Within HSE06, FeCo2Rh intermetallic [No. 139] (remark: doubtful: the run may have ended in a false, metastable or unconverged electronic or spin state) is found to have a density of electronic states g(E) within roughly 0.2 eV on either side of the Fermi level of 0.498 states/eV per atom, a spin polarisation in the vicinity of the Fermi level of -58.10 %, a largest on-site spin moment of 3.490 μB and a ΔE (vs. I-4m2 phase) of 39.24 meV per atom. Mn2Fe5Ni intermetallic [No. 99] was studied in MGGAC, where its density of electronic states g(E) within roughly 0.2 eV on either side of the Fermi level equals 0.703 states/eV per atom, its spin polarisation in the vicinity of the Fermi level equals -16.81 % and its largest on-site spin moment equals 3.329 μB. Within r²SCAN+rVV10, TaNiSi2 (tantalum nickel silicide) [No. 63] is found to have a density of electronic states g(E) within roughly 0.2 eV on either side of the Fermi level of 0.439 states/eV per atom. Within LDA, delta-Sb2Te (uniaxial [11-20] strain of +1.5%) is found to have a density of electronic states g(E) within roughly 0.2 eV on either side of the Fermi level of 0.065 states/eV per atom. RePd5 [Cmmm] (-2.4% biaxial strain in the (001) plane) was studied in r2SCAN, where its density of electronic states g(E) within roughly 0.2 eV on either side of the Fermi level equals 0.921 states/eV per atom, its energy relative to the unstrained structure equals 16.76 meV per atom and its direction-averaged in-plane stress σ_ip (positive for tension) equals -7.795 GPa. Within r2SCAN, Ni5AgSn2 [R3m] (at 2 GPa) is found to have a density of electronic states g(E) within roughly 0.2 eV on either side of the Fermi level of 0.634 states/eV per atom. Zr3Sn intermetallic [No. 63] was studied in r2SCAN, where its density of electronic states g(E) within roughly 0.2 eV on either side of the Fermi level equals 0.709 states/eV per atom. MnCoGe (manganese cobalt germanide) [No. 194] (uniaxial [11-20] strain of -2.25%) was studied in HISS, where its density of electronic states g(E) within roughly 0.2 eV on either side of the Fermi level equals 0.207 states/eV per atom, its spin polarisation in the vicinity of the Fermi level equals -4.30 % and its largest on-site spin moment equals 3.881 μB. Measurements on MnCoGe (hexagonal Ni2In-type, P63/mmc) find an ordered moment of 2.4 μB (for Mn, NMR). Within PBEsol, LaInTeSe [No. 160] (lattice parameters set to SmInTeSe values) is found to have a density of electronic states g(E) within roughly 0.2 eV on either side of the Fermi level of 0.076 states/eV per atom. Within rMS-RPBEl, NbCr3Al2C2 (niobium chromium aluminum carbide) [No. 156] (biaxial ε_∥ = -2%, (0001) plane) (remark: doubtful: the average over energy may be far from the value at the Fermi level itself, and can even change the other way) is found to have a density of electronic states g(E) within roughly 0.2 eV on either side of the Fermi level of 0.613 states/eV per atom. Cd3Ni4Si (cadmium nickel silicide) [No. 123] (at p = 9 GPa) was studied in r2SCAN, where its density of electronic states g(E) within roughly 0.2 eV on either side of the Fermi level equals 0.374 states/eV per atom. Co2SiGe [No. 8] was studied in vdW-DF3-opt2, where its density of electronic states g(E) within roughly 0.2 eV on either side of the Fermi level equals 0.544 states/eV per atom.